| crystal | space group | system | theory | remark | highest Γ-point phonon frequency [cm^-1] | lab value |
|---|---|---|---|---|---|---|
| CdLiP | F-43m | constrained to the LiZnP lattice | DFT-PBEsol | without LO-TO splitting | 408 | - |
| orthorhombic calcium chloride | Pnnm | - | DFT-PBEsol | without LO-TO splitting | 247 | - |
| AlBAs2 | P-4m2 | - | PET-OMAD-S (machine-learned potential) | without LO-TO splitting | 595 | - |
| NaPCO | R3m | - | SevenNet-0 (machine-learned potential) | without LO-TO splitting | 1851 | - |
| zinc-blende ZnTe | - | (001) biaxial strain, ε = +1.6% | Stillinger-Weber (force field) | without LO-TO splitting | 278 | unstrained ZnTe (zinc blende, F-43m): highest zone-centre phonon = 177 cm⁻¹ (single crystal, 300 K, off-resonance Raman) |
| rock-salt tin monoselenide | - | - | DFT (LDA) | without LO-TO splitting | 41 | - |
| CsCl-type TlCa | Pm-3m | - | DFT (LDA) | without LO-TO splitting | 141 | - |
| KLaO2 | R-3m | - | DFT-PBEsol | without LO-TO splitting | 413 | - |
| CaSi2 | I41/amd | - | PET-OMAD-S (machine-learned potential) | without LO-TO splitting | 478 | CaSi2 (layered Zintl phase, R-3m): highest zone-centre phonon = 415 cm⁻¹ (powder, Raman spectroscopy) |
| Li5Zr2 | R-3m | - | PW91 | without LO-TO splitting | 414 | - |
| lithium hydrogen difluoride | R-3m | - | DFT-PBEsol | without LO-TO splitting | 1773 | - |
| rock-salt barium sulphide | - | (110) biaxial strain, ε = -0.8% | DFT-PBEsol | without LO-TO splitting | 158 | unstrained BaS (Fm-3m): highest zone-centre phonon = 150 cm⁻¹ (infrared reflection TO mode) |
| thallium antimony telluride | R-3m | - | PET-OMAD-S (machine-learned potential) | without LO-TO splitting | 136 | - |
| rock-salt NaCl | Fm-3m | (001) biaxial strain, ε = -1.5% | SevenNet-0+D3(BJ) (machine-learned potential) | without LO-TO splitting | 188 | NaCl (Fm-3m): highest zone-centre phonon = 164 cm⁻¹ (film, far-infrared transmission) |
| half-Heusler NiYSb | - | under an applied pressure of 1 GPa | DFT-PBEsol | without LO-TO splitting | 206 | - |
| B2 YZn | Pm-3m | - | MACE-MPA-0 (machine-learned potential) | without LO-TO splitting | 131 | - |
| antifluorite Mg2Sn | Fm-3m | at 3 GPa | DFT-PBEsol | without LO-TO splitting | 236 | Mg2Sn (antifluorite, Fm-3m) at ambient pressure: highest zone-centre phonon = 221 cm⁻¹ (ceramic, 300 K, Raman spectroscopy) |
| SnCd<sub>3</sub>Se<sub>4</sub> | P4/mmm | - | PET-OMAD-S (machine-learned potential) | without LO-TO splitting | 157 | - |
| Cd<sub>2</sub>SrAs<sub>2</sub> | P-3m1 | - | PET-OMAD-S (machine-learned potential) | without LO-TO splitting | 167 | - |
| WMoAgAl5 | P4/mmm | - | PET-OMat-S (machine-learned potential) | without LO-TO splitting | 342 | - |
| TaMo | Pm-3m | on the lattice of WMo | revPBE | without LO-TO splitting | 242 | - |
| ordered W<sub>0.25</sub>Mo<sub>0.75</sub>N | P-6m2 | - | MACE-MPA-0 (machine-learned potential) | without LO-TO splitting | 621 | - |
| dibarium nitride | R-3m | (0001) biaxial strain, ε = +2% | SevenNet-l3i5 (machine-learned potential) | without LO-TO splitting | 187 | - |
| GaIn<sub>2</sub>AsSb<sub>2</sub> | I-4m2 | - | DFT-PBEsol | without LO-TO splitting | 211 | - |
| hcp magnesium metal | - | (0001) biaxial strain, ε = +0.5% | SevenNet-l3i5 (machine-learned potential) | without LO-TO splitting | 217 | unstrained Mg (hcp, P63/mmc): highest zone-centre phonon = 7.23 THz, or 241 cm⁻¹ (290 K, Γ3+ mode, from force-constant fit to measured phonon data) |
| WTa<sub>2</sub>N<sub>3</sub> | P-6 | - | DFT-PBEsol | without LO-TO splitting | 670 | - |
| CuBa<sub>2</sub>O<sub>2</sub>Cl | R-3m | - | PET-MAD-S 1.6 (machine-learned potential) | without LO-TO splitting | 652 | - |
| silicon carbide | P-6m2 | (0001) biaxial strain, ε = -1% | DFT (LDA) | without LO-TO splitting | 1060 | unstrained SiC (3-layer polytype, F-43m): highest zone-centre phonon = 795 cm⁻¹ (Raman) |
| Ga<sub>2</sub>InSb<sub>3</sub> | I-4m2 | - | PET-OMAD-S (machine-learned potential) | without LO-TO splitting | 206 | - |
| platinum monogermanide | P6<sub>3</sub>/mmc | - | DFT-PBEsol | without LO-TO splitting | 208 | - |
| Cr2B | I4/mcm | - | DFT-PBEsol | without LO-TO splitting | 667 | - |
| NaCl-type scandium antimonide | - | - | DFT-PBEsol | without LO-TO splitting | 221 | - |